Calculated properties

- Ni<sub>2</sub>SiO<sub>4</sub> (space group No. 227): r²SCAN0 cell length a 8.006 Å [lab value: a = 8.044 Å (296 K, diffraction)]
- TaPbSe<sub>2</sub> (space group No. 187): OFR2 cell length a 3.434 Å, lattice parameter c 9.314 Å [lab value: a = 3.44, c = 9.35 Å (diffraction)]